Simulation summary

## MnFeNi in I4mm
MEAM (force field) results
volume per atom: 11.8 Å³/atom

## hexagonal WReS2Te2 in P-6m2
LDA (VWN) results
electronic DOS in a window of about ±0.2 eV centered on the Fermi energy: 0.329 states/eV per atom

## alpha-LiAlO2, (0001) biaxial strain, ε∥ = +1.5%, ε⊥ = 0
MACE-MPA-0 (machine-learned potential) results
ΔE vs. the undeformed cell: 5.886 meV atom⁻¹
average in-plane stress (σxx + σyy)/2 (tensile > 0): 7.283 GPa

## trigonal ordered Cd0.5Zn0.5S in P3m1, (0001)-plane biaxial strain: +1%
GGA-PBEsol results
ΔE vs. the undeformed cell: 1.276 meV atom⁻¹
average in-plane stress (σxx + σyy)/2 (tensile > 0): 1.104 GPa

## tetragonal ordered AlP0.6As0.4 in I-4m2
GGA-PBE results
transverse elastic wave velocity in the polycrystal: 3.922 km s⁻¹
θD from elastic constants: 463.9 K

## trigonal ordered W0.5Mo0.5S0.5Se1.5 in P3m1, (0001) biaxial strain, ε∥ = +3%, ε⊥ = 0
HSE06@PBE results
computed lowest direct bandgap: 1.459 eV

## orthorhombic Hg2PbSe2Te in Immm
PET-MAD-S 1.6 (machine-learned potential) results
bulk modulus B0: 49 GPa

## CoCu3 in Pmmm, +1% biaxial strain in the (001) plane
GGA-PBEsol results
volume per atom: 11.3 Å³/atom

## InS, 2D sheet, strained +1.5% along both in-plane axes
GGA-PBEsol results
CBM depth below vacuum: 4.65 eV

## Sb2SeTe2, 2D sheet, +1.5% uniaxial strain along the shortest lattice vector, other dimensions fixed
r²SCAN results
remark: doubtful
reciprocal of the direction-averaged inverse hole effective mass: 0.495 m0

## GaSb
PET-OMAD-S (machine-learned potential) results
volume per atom: 28.5 Å³/atom

## tetragonal Sr2ZrSnO6 in I4/m
MACE-MPA-0 (machine-learned potential) results
ΔE relative to Amm2: -55.09 meV atom⁻¹

## zircon-type ScPO4 in I41/amd, under uniaxial strain of +0.75% in the [110] direction
PET-OMat-S (machine-learned potential) results
ΔE vs. the undeformed cell: 0.208 meV atom⁻¹
axial stress under uniaxial loading (tensile positive): 0.803 GPa

## rhombohedral Pb3Hg2S3Se2 in R3m
GGA-PBE results
E_form: -0.31 eV per atom

## SmOCl in P4/nmm, -0.8% biaxial strain in the (110) plane
GGA-PBEsol results
a-axis lattice constant: 3.913 Å
unit cell dimension c: 6.654 Å
ρ: 6.580 g/cc
average nearest-neighbour interatomic distance: 2.526 Å
distance from samarium to the closest atom in its first coordination shell: 2.279 Å
longest center-to-vertex distance in the Sm coordination polyhedron: 2.279 Å
measured: unstrained SmOCl (P4/nmm): a = 3.982, c = 6.721 Å (powder X-ray diffraction)

## GaN, (0001)-plane biaxial strain: +1%
r²SCAN results
lowest zone-centre optic mode frequency (negative when imaginary): 143.6 cm-1

## rhombohedral ordered Al0.8In0.2N in R-3m
MACE-MPA-0 (machine-learned potential) results
E_form: -0.88 eV per atom

## trigonal TiGeSi2O8 in P3m1, 15 GPa
LDA results
volume per atom: 17.5 Å³/atom

## monoclinic YScIn2N4 in Cm, (100)-plane biaxial strain: -1%
revPBE results
computed VBM–CBM gap: 1.29 eV

## Si6C5Ge in P3m1
rev-vdW-DF2 results
a-axis lattice constant: 3.064 Å
unit cell dimension c: 18.17 Å
ρ: 3.386 g/cc
average nearest-neighbour interatomic distance: 1.935 Å

## trigonal In3AlGa2P6 in P31m, (0001)-plane biaxial strain: +1%
GGA-PBEsol results
remark: doubtful
total (electronic + ionic) dielectric constant: 12.8

## trigonal WSSe in P-3m1, (0001)-plane biaxial strain: +1.2%
PBE+D3(BJ) results
ΔE vs. the undeformed cell: 4.189 meV atom⁻¹
average in-plane stress (σxx + σyy)/2 (tensile > 0): 3.048 GPa

## tetragonal BaTi2FeF11 in I4/m
PBE+U results
net magnetic moment μ: 0.33 μB/atom

## tetragonal LiCuF2 in P4/mmm
SevenNet-0 (machine-learned potential) results
remark: doubtful: it relaxed to a cell whose proportions differ from the given one's by over 8%
lowest zone-centre optic mode frequency (negative when imaginary): 83.42 cm-1

## Pt2GeSi in Pmn21
GGA-PBEsol results
electronic DOS in a window of about ±0.2 eV centered on the Fermi energy: 0.245 states/eV per atom

## rhombohedral PbSi6C7 in R3m
MACE-MPA-0 (machine-learned potential) results
volume per atom: 11.6 Å³/atom

## Si3GeSn2 in I-4m2
GFN1-xTB (tight binding) results
volume per atom: 25.7 Å³/atom

## CuO, sheet
GGA-PBE results
average nearest-neighbour interatomic distance: 1.951 Å
height difference Δz between the highest and lowest atoms: 0.521 Å
a-axis lattice constant: 3.867 Å
average nearest-neighbor distance at the 4-coordinate Cu site: 1.951 Å

## orthorhombic LiNbO3 in Pna21, (001)-plane biaxial strain: +2.4%
RPBE results
computed VBM–CBM gap: 2.81 eV
measured: unstrained LiNbO3 (phase not stated): band gap = 4.19 eV (6 K, indirect, optical absorption)

## orthorhombic Mn7FeNi8 in Fmmm
GGA-PBE results
net magnetic moment μ: 2.15 μB/atom

## monoclinic HfNiGe2Si2 in C2
PET-OMat-S (machine-learned potential) results
E_form: -0.08 eV per atom

## trigonal MnTiPSb in P3m1, 2 GPa
GGA-PBE results
electronic DOS in a window of about ±0.2 eV centered on the Fermi energy: 0.640 states/eV per atom
average vF: 2.590 10⁵ m/s
spin polarisation of the electronic states near the Fermi level: -35.91 %
maximum atom-resolved spin moment: 2.423 Bohr magnetons